Benchmark for BiTaO4 (Pnna)

Volume. Calculations give 13.77 Å³/atom with PBEsol, 14.08 Å³/atom with optB88-vdW, 13.35 Å³/atom with LDA, 14.33 Å³/atom with rVV10, 13.87 Å³/atom with r2SCAN, 14.35 Å³/atom with PBE, 13.77 Å³/atom with SCAN, 13.92 Å³/atom with optB86b-vdW, 13.63 Å³/atom with r²SCAN0, 13.91 Å³/atom with vdW-DF3-opt2, 13.9 Å³/atom with AM05, 13.9 Å³/atom with revTPSS, 13.89 Å³/atom with HSE06 and 13.88 Å³/atom with PBE0. Measurements give 13.72 Å³/atom (diffraction).